Calculated properties

Task: estimate the DFT-PBEsol result for ordered In₀.₅Al₀.₅P₀.₇₅Sb₀.₂₅ in R3m.
Answer: volume 24.8 Å³/atom

Task: estimate the DFT-HSE06 result for BaSrSe2O8 in P-3m1.
Answer: volume 18.8 Å³/atom

Task: estimate the DFT-r2SCAN result for Hf3ZrC2S2 in P3m1.
Answer: volume 15.0 Å³/atom

Q: What does vdW-DF-C09 give for ordered In₀.₅Ga₀.₅Sb₀.₇₅As₀.₂₅ in R3m?
A: The volume is 30.9 Å³/atom.

Q: What does rSCAN give for TaPdAg in I4mm?
A: The volume is 16.4 Å³/atom.

Task: estimate the DFT-r2SCAN result for Zn4Ag4Bi3Sb in I4mm (remark: doubtful: it relaxed to a cell whose proportions differ from the given one's by over 8%).
Answer: volume 21.4 Å³/atom

Q: What does BEEF-vdW give for La2CdZnAs2O2 in P-4m2?
A: The volume is 20.6 Å³/atom.

Q: What does DFT-PBEsol give for MgFePdPt in Pmma (Pmma-ordered, unlike-pair fraction 75%)?
A: The volume is 14.4 Å³/atom.

Task: estimate the DFT-PBEsol result for MoPt3 in R-3m.
Answer: volume 15.0 Å³/atom

Task: estimate the EAM (force field) result for B2 PdAl in Pm3̄m (+0.5% strain applied along the [111] axis).
Answer: volume 16.1 Å³/atom

Q: What does DFT-PBEsol give for W₂Ru₃Ni in Cm ((100)-plane biaxial strain: -2.4%)?
A: The volume is 13.5 Å³/atom.

Task: estimate the DFT-PBEsol result for MoMnAs in P4/nmm (-1.5% uniaxial strain along [100]).
Answer: volume 15.0 Å³/atom

Q: What does DFT-r2SCAN give for Ag₅Al₆ in Immm?
A: The volume is 17.0 Å³/atom.

Q: What does non-SCC DFTB (tight binding) give for β-quartz SiO₂ (+1.6% strain applied along the [0001] axis)?
A: The volume is 13.0 Å³/atom.
In experiments on unstrained SiO2 (P6222), the volume is 13.23 Å³/atom (diffraction).

Q: What does HSE06+D3 give for C₈H₆N₂O₂S₄ in P1̄ (under 6 GPa pressure)?
A: The volume is 9.9 Å³/atom.
In the lab, C8H6N2O2S4 (P-1) at ambient pressure shows a volume of 12.81 Å³/atom (298 K, diffraction).

Q: What does DFT-PBEsol give for Nb₆C₅As in P3̄1m?
A: The volume is 12.0 Å³/atom.

Task: estimate the DFT-PBEsol result for La₃SO₃ in R3̄.
Answer: volume 20.4 Å³/atom

Q: What does DFT-PBEsol give for Zr₅N₄ in R3̄m (under 15 GPa pressure)?
A: The volume is 12.3 Å³/atom.

Q: What does PBEsol+D3(BJ) give for BaBiSbO₆ in P312?
A: The volume is 16.6 Å³/atom.

Task: estimate the DFT-r2SCAN result for ordered Ta₀.₂₅Nb₀.₇₅AsSe in C2 (under 5 GPa pressure).
Answer: volume 18.3 Å³/atom

Task: estimate the DFT-r2SCAN result for Mg₂SiO₄ in P3̄m1 (-0.75% strain applied along the [11̄00] axis).
Answer: volume 10.3 Å³/atom
When unstrained Mg2SiO4 (Pnma) is measured, the volume is 10.37 Å³/atom (298 K, diffraction).

Q: What does BEEF-vdW give for Ti₂SnS₃Se₃ in P3m1?
A: The volume is 24.2 Å³/atom.

Q: What does DFT-PBEsol give for PbSnCd₂Se₄ in R3m?
A: The volume is 24.8 Å³/atom.

Q: What does DFT-PBEsol give for ScNbP₂ in P4/mmm?
A: The volume is 16.6 Å³/atom.

Task: estimate the rev-vdW-DF2 result for HfSSe in P6₃mc.
Answer: volume 23.4 Å³/atom

Q: What does DFT-PBEsol give for Mg₂PbZnTe₄ in Pm (+0.5% strain applied along the [100] axis)?
A: The volume is 32.9 Å³/atom.

Q: What does MACE-MPA-0 (machine-learned potential) give for Ba₃Zn₂Sn₂Pb₂ in Cm?
A: The volume is 34.3 Å³/atom.

Q: What does DFT-PBEsol give for TaNbInB in P3̄m1?
A: The volume is 16.0 Å³/atom.

Q: What does DFT-PBEsol give for CuAgGa4As2Te4 in C222 (at 2 GPa)?
A: The volume is 25.6 Å³/atom.

Task: estimate the OFR2 result for Hf₂Ni₃Si₄ in P3̄m1.
Answer: volume 15.0 Å³/atom

Q: What does optB88-vdW give for CsRbPtH₄ in I4̄m2 (+2% strain applied along the [100] axis)?
A: The volume is 22.2 Å³/atom.

Q: What does DFT-PBEsol give for Nb₄CoPt₃Al₄ in Pm (-1.6% strain applied along the [010] axis)?
A: The volume is 15.2 Å³/atom.